{"compound": "AlGeNi", "space_group": "F-43m", "method": "r2SCAN meta-GGA", "B_0 [GPa]": 137}
{"compound": "allabogdanite (Fe2P)", "space_group": "Pnma", "method": "r2SCAN meta-GGA", "B_0 [GPa]": 212, "experiment": "Fe2P (P-62m): bulk modulus = 165 GPa (powder)"}
{"compound": "Cr2VTe4", "space_group": "C2/m", "method": "r2SCAN meta-GGA", "B_0 [GPa]": 52}
{"compound": "PSe", "space_group": "P21/c", "method": "r2SCAN+rVV10", "B_0 [GPa]": 14}